Simulation summary

Calculations on tungsten disulfide (P6̄2c, no. 190) with vdW-DF3-opt2 yield a formation energy per atom of -0.89 eV atom⁻¹. When WS2 (P63/mmc) is measured, the formation enthalpy is -259.4 kJ/mol (thermochemical tables).

Calculations on Hf₂N₃Pb₂Zr (I4/mmm, no. 139) with r2SCAN yield a net magnetic moment μ of 0.00 Bohr magnetons per atom.

Calculations on H₂₆K₂₈O (Cm, no. 8) with r2SCAN+rVV10 yield an atomic volume of 22.6 Å³/atom.

Calculations on AlCaLuO₄ (Pnma, no. 62) with an estimate of Ce³⁺'s light (r2SCAN+U ΔSCF and a learned potential's force constants) yield an estimated ΔE_Stokes(Ce³⁺) of 0.41 eV and an estimated PL linewidth of each Ce(III) doublet component at T = 300 K of 268 meV.

With r2SCAN, we obtain for HfN₃V₂ (P2/c, no. 13) an atomic volume of 10.1 Å³/atom.

With r2SCAN+rVV10, we obtain for Zn2GeSe4 (I-4) a shear modulus G of 28 GPa and a Young's modulus (Y) of 70 GPa.

Calculations on GdIr₃Sn₂ (P6mm, no. 183) with r2SCAN yield a D_calc of 13.43 g/cm^3, a signed distance to the hull of all other phases (positive above) of 74 meV/atom, a cohesion energy of 5.81 eV atom⁻¹ and a density of states at the Fermi level of 0.23 per eV per atom.

With HSE06, we obtain for Mg₇O₉Ti (I4/mcm, no. 140) a formation energy per atom of -2.86 eV atom⁻¹.

Calculations on Hg₅O₄S₅ (P1, no. 1) with HSE06 yield a theoretical Eg (direct) of 2.59 eV.

Calculations on InNd₂Ni₂(201) (P4/mbm, no. 127) (non-spin-polarized) with r2SCAN yield a specific surface energy of 1.04 J/m².

Calculations on Be₄Sb₂Te₃ (I4₁/amd, no. 141) with HSE06 yield a theoretical Eg (direct) of 1.68 eV and a theoretical Eg^SOC of 1.35 eV.

Calculations on Cs₃CuLi₂Te₃ (P1̄, no. 2) with r2SCAN+rVV10 yield a D_calc of 4.62 g/cm^3, a signed distance to the hull of all other phases (positive above) of 17 meV/atom and a cohesion energy of 2.99 eV atom⁻¹.

With r2SCAN+rVV10, we obtain for AlAs₂InMgTe (P6₃mc, no. 186) a D_calc of 4.42 g/cm^3 and a cohesion energy of 3.41 eV atom⁻¹.

With r2SCAN, we obtain for V_O⁰ in silver tellurate (Fd3̄m, no. 227) a net magnetic moment of the vacancy supercell relative to the pristine supercell of 0.00 Bohr magnetons.

With r2SCANh, we obtain for zinc-blende GaN (F-43m) an atomic volume of 11.3 Å³/atom. Experiment gives GaN (P63mc) a volume of 11.52 Å³/atom (diffraction).

Calculations on AgPt₂Se₃ (P3̄m1, no. 164) with r2SCAN+rVV10 yield a formation energy per atom of -0.36 eV atom⁻¹.

Calculations on Cs₅CuSe₁₂Y₆ (P321, no. 150) with r2SCAN+rVV10 yield a net magnetic moment μ of 0.00 Bohr magnetons per atom.

Calculations on IrSnTa(331) (F4̄3m, no. 216) with r2SCAN (remark: may be polar) yield a specific surface energy of 2.36 J/m².

With r2SCAN, we obtain for Be₆MgN₄ (R3̄m, no. 166) a D_calc of 2.72 g/cm^3, a cohesion energy of 4.81 eV atom⁻¹ and a density of states at the Fermi level of 0.045 per eV per atom.

With HSE06+D3, we obtain for InLiMg₂Te₄ (I4̄, no. 82) a theoretical Eg (direct) of 2.56 eV, a theoretical Eg^SOC of 2.26 eV, a D_calc of 4.48 g/cm^3 and a signed distance to the hull of all other phases (positive above) of 38 meV/atom.

With r2SCAN, we obtain for Heᵢ in C₄Hf₅Ta (C2/m, no. 12) a binding energy of an extra helium atom to the host lattice of -2.58 eV, a relaxation volume of one He interstitial of 4.9 Å3 and a change in the cell's net magnetic moment due to a single helium interstitial of 0.00 Bohr magnetons.

With a hybrid's calculation of manganese's light (HSE06 ΔSCF on r2SCAN+U's structure, scaled to measurement), we obtain for Cl₃LiZn (R3̄, no. 148) a luminescence energy of divalent manganese of 1.97 eV.

With r2SCAN, we obtain for Th2SnS5 (Pnma) a formation energy per atom of -1.70 eV atom⁻¹.

Calculations on ClGdHf₃O₂₃Ti₈ (P1, no. 1) with r2SCAN yield a D_calc of 5.73 g/cm^3, a signed distance to the hull of all other phases (positive above) of 67 meV/atom and a cohesion energy of 6.92 eV atom⁻¹.

With r2SCAN, we obtain for Ge₂Ru₄Th (P4₂/mnm, no. 136) a formation energy per atom of -0.44 eV atom⁻¹.

Calculations on O₂₀S₃Te₆ (Pmn2₁, no. 31) with r2SCAN+D4 yield a formation energy per atom of -1.20 eV atom⁻¹.

With r2SCAN, we obtain for Ti9Nb9Zn17Ga37 (Cmmm) (no spin) a D_calc of 7.52 g/cm^3, a cohesion energy of 3.52 eV atom⁻¹ and a density of states at the Fermi level of 0.255 per eV per atom.

With HSE06+D3, we obtain for Pb2MoO5 (Cc) a theoretical VBM–CBM gap of 3.11 eV. Experimentally, Pb2MoO5 (C2/m) has a band gap of 4.25 eV (single crystal, optical absorption edge).

Calculations on C₆Sn₄Ta₄Ti₅ (P3m1, no. 156) with PBEsol yield a theoretical VBM–CBM gap of 0.00 eV.

Calculations on Ag₂CdSSe₃Si (Cm, no. 8) with HSEsol yield a theoretical VBM–CBM gap of 1.44 eV.

With HSE06, we obtain for calcium bismuth titanate (Cmc2₁, no. 36) a theoretical VBM–CBM gap of 3.95 eV. Experimentally, it has a band gap of 3.36 eV.

Calculations on PSSe₂Zn (C2/m, no. 12) (element: Zn) with HSE06 yield an avg. E_bind per interstitial Zn atom of 0.93 eV, a mean zinc intercalation potential of 0.46 V, a volumetric swelling on zinc uptake of 21.2 %, an energy of the Zn-filled structure relative to competing phases of 140 meV/atom and a theoretical energy gap Eg of the zinc-filled host of 2.59 eV.